Simulation summary

Q: What does BEEF-vdW give for tetragonal CsO2?
A: The lattice constant a is 4.540 Å and the lattice constant c is 7.562 Å.
Measurements on it find a = 6.293 Å (tetragonal).

Task: estimate the BLYP result for wolframite-type MnMoO4 in P2/c, monoclinic.
Answer: lattice constant a 4.779 Å, lattice constant b 5.867 Å, lattice constant c 5.022 Å and cell angle β 90.63 degrees

Task: estimate the r2SCAN+D3 result for cubic perovskite BaIrO3.
Answer: lattice constant a 4.015 Å
In experiments on it, a = 4.101 Å (diffraction).

Task: estimate the r2SCAN+D3 result for monoclinic ZrSe3 in P2_1/m, monoclinic.
Answer: lattice constant a 5.429 Å, lattice constant b 3.759 Å, lattice constant c 9.479 Å and cell angle β 97.48 degrees
Experiment gives it a = 5.411, b = 3.749, c = 9.44 Å (on the paper's own axes).

Q: What does r2SCAN0 give for chalcopyrite CuInTe2?
A: The lattice constant a is 6.218 Å and the lattice constant c is 12.459 Å.
As measured, it has a = 6.193, c = 12.423 Å (polycrystal, powder XRD).

Q: What does r2SCAN+rVV10 give for Nd3Ni13B2 in P6/mmm?
A: The lattice constant a is 4.974 Å and the lattice constant c is 10.795 Å.
In experiments on Nd3Ni13B2 (P6/mmm), a = 5.023 Å (298 K).

Q: What does revPBE+D3 give for LaCoGe3 in I4mm?
A: The lattice constant a is 4.290 Å and the lattice constant c is 9.778 Å.
Experiment gives LaCoGe3 (I4mm) a = 4.351, c = 9.872 Å (tetragonal BaNiSn3 type, 300 K, powder X-ray diffraction).

Task: estimate the vdW-DF-cx result for rock-salt CsH in Fm-3m, cubic.
Answer: lattice constant a 6.291 Å
In the lab, it shows a = 6.39 Å (rock salt).